Computed values

| Formula | Symmetry | Case | Functional | Remark | Volume [Å³/atom] | experiment |
|---|---|---|---|---|---|---|
| Ti2MnCdC | P4/mmm | - | GAM | doubtful: a missing or small moment may come from starting with too little spin, or none | 14 | - |
| InPd3 | Pm-3m | - | vdW-DF3-opt1 | - | 16 | - |
| Ni5V | F-43m | - | SevenNet-l3i5 (machine-learned potential) | - | 11 | - |
| C18H16N4O2 | P-1 | at 4 GPa | rVV10 | - | 8 | C18H16N4O2 (P-1) at ambient pressure: volume 9.43 Å³/atom (293 K, diffraction) |